Simulation summary

TiSi₅C₆ (#156)
functional: HISS
elastic constant C13: 77.33 GPa
elastic constant C33: 544.8 GPa
elastic constant C44: 44.98 GPa
Poisson's ratio (Hill average): 0.291

ScNbAs (P4/nmm)
functional: PET-OMAD-S (machine-learned potential)
elastic constant C11: 133.2 GPa
elastic constant C12: 152.3 GPa
elastic constant C13: 77.20 GPa
elastic constant C33: 230.0 GPa
elastic constant C44: 59.68 GPa

K2NbBiO6 (Fm-3m)
functional: GGA-PBEsol
electron effective mass: 0.25 m_e

MoPt₂Au (#123)
functional: HSE
formation energy: -0.2 eV/atom

SnPtO₄ (#10)
functional: GGA-PBEsol
formation energy: -1.1 eV/atom

wurtzite indium arsenide (#186), +0.8% strain applied along the [0001] axis
functional: SCAN0
calculated band gap: 1.3 eV
lab value: InAs (wurtzite, P63mc): band gap = 0.44 eV (nanostructure, 300 K, polarized photocurrent spectroscopy)

Ga₄NP₂Bi (#25)
functional: GGA-PBEsol
volume: 20 Å³/atom

VMo (#221)
functional: LDA
longitudinal speed of sound in a polycrystal: 6.424 km/s
transverse speed of sound in a polycrystal: 3.043 km/s
elastic Debye temperature: 426.4 K

V₂Ni (#69)
functional: HSE
volume: 12 Å³/atom

HfScAu8Zn2 (P-1), at 4.5 GPa
functional: r2SCAN+SOC
volume: 17 Å³/atom

BaCaAg₄Si₄ (#65)
functional: GGA-PBEsol
lowest optical phonon at the zone centre (negative if imaginary): 73.51 cm⁻¹

ZnCdSn2P3As (P1)
functional: r²SCAN
remark: without LO-TO splitting
highest zone-center phonon: 342 cm-1

Na₂SrSnCl₆ (#146)
functional: PBEsol+D3
remark: doubtful: it relaxed to a cell whose proportions differ from the given one's by over 8%
hole mass (harmonic mean over directions): 4.746 m_e
shear modulus (Hill average): 6.56 GPa
Young's modulus (Hill average): 17.95 GPa
elastic constant C11: 40.08 GPa
elastic constant C12: 25.34 GPa

ScSbO₃ (#160)
functional: GGA-PBEsol
formation energy: -2.5 eV/atom

MgP₂O₆ (magnesium metaphosphate) (#12)
functional: SevenNet-l3i5 (machine-learned potential)
lowest optical phonon at the zone centre (negative if imaginary): -454.0 cm⁻¹

AgAsO3 (C2/m)
functional: HISS+SOC
volume: 12 Å³/atom
lab value: AgAsO3 (Pca21): volume = 13.57 Å³/atom (diffraction)

BaPt₄Mg (#216)
functional: GGA-PBEsol
remark: without LO-TO splitting
highest zone-center phonon: 212 cm-1

ordered Si₀.₅Sn₀.₅ (#58)
functional: PET-OMAD-S (machine-learned potential)
volume: 27 Å³/atom

Ba₂Cu₂CoO₂Se₂ (#139)
functional: r²SCAN
remark: doubtful: the run may have ended in a false, metastable or unconverged electronic or spin state
formation energy: -1.5 eV/atom

CuAgGeS₂Te (#8), biaxially strained by -1.5% in the (010) plane
functional: HSE
calculated band gap: 1.2 eV

FeGa (#191)
functional: vdW-DF-cx
magnetic moment: 0.9 μB/atom

Ni₂AgAl₃ (#123)
functional: GGA-PBEsol
formation energy: -0.5 eV/atom

MgHg₂SeTe₂ (#156)
functional: PET-OMat-S (machine-learned potential)
elastic constant C44: 7.82 GPa
Poisson's ratio (Hill average): 0.367
longitudinal speed of sound in a polycrystal: 2.829 km/s
transverse speed of sound in a polycrystal: 1.295 km/s
elastic Debye temperature: 134.1 K

Cd3Be2SeTe4 (I-4m2)
functional: GGA-PBEsol
electron effective mass: 0.10 m_e

KRbCa₂AsSb (#99)
functional: GW (G0W0@LDA)
calculated smallest direct gap: 2.048 eV

ordered Ba₀.₅Ca₀.₅F (#166), +0.8% strain applied along the [112̄0] axis
functional: CAM-B3LYP
energy relative to the unstrained cell: 0.090 meV/atom
uniaxial stress, positive in tension: 0.396 GPa

Ca₄Co₄BCSi₂ (#12)
functional: r2SCAN+rVV10
volume: 17 Å³/atom

2H-gold, -1% strain applied along the [112̄0] axis
functional: r²SCAN
remark: doubtful: the k-mesh, or the interpolation on it, may be too coarse
energy relative to the unstrained cell: 0.892 meV/atom
uniaxial stress, positive in tension: -1.621 GPa

eta-Mn3N2 (I4/mmm), -0.8% uniaxial strain along [001]
functional: GGA-PBEsol
density of states within about 0.4 eV of the Fermi level: 0.646 states/eV per atom
highest zone-centre vibration of the computed cell: 634.6 cm⁻¹
largest spin moment on one atom: 2.422 μB
lab value: unstrained Mn3N2 (I4/mmm): ordered moment = 3.4 μB (for Mn, 11 K, neutron powder diffraction)

TaIrRhAl (#160)
functional: HISS
density of states within about 0.4 eV of the Fermi level: 0.598 states/eV per atom

K₂CoF₂Br₂ (#12)
functional: r²SCAN
largest spin moment on one atom: 2.558 μB

InPS₄ (#82), +1% strain applied along the [001] axis
functional: HSE
calculated band gap: 3.5 eV
lab value: unstrained InPS4 (I-4): band gap = 3.44 eV